(11-20) As1 Ga2 N1 surface [P3m1], 5.4 Å slab by PBEsol+D3(BJ) => ionization potential 5.1 eV
rhombohedral bismuth iodide, two-dimensional crystal, 1-layer by HSE06@PBE (remark: doubtful: the k-points may have missed a band edge, or a crossing of bands) => calculated band gap 3.3 eV [measured: BiI3 (6-layer polytype, R-3): band gap 2.8 eV (film, 1 layer, scanning tunnelling spectroscopy)]
AIS [Fdd2], point defect Zn_Ag, (110)-oriented, in-plane biaxial strain of -1%, 1 of 8 sites doped by PBEsol => substitution energy -0.3 eV
(11-20) Cd1 Pb4 S1 Te4 surface [R3m], 4.4 Å slab by PBEsol => surface energy 0.2 J/m²
(11-20) ordered Mg0.5Zn0.5Te surface [R3m], 6.6 Å slab by PBEsol+D3 => ionization potential 5.4 eV
r-BN [R3m], sheet, 1 layer by vdW-DF2 => ionization potential 6.1 eV
Fe7 Nb1 Ta5 [R3m] by SevenNet-l3i5 (machine-learned potential) => transverse speed of sound in a polycrystal 2.396 km/s, elastic Debye temperature 332.2 K
AlN [F-43m], (110) surface, 6.2 Å film by PBEsol => surface energy 2.4 J/m²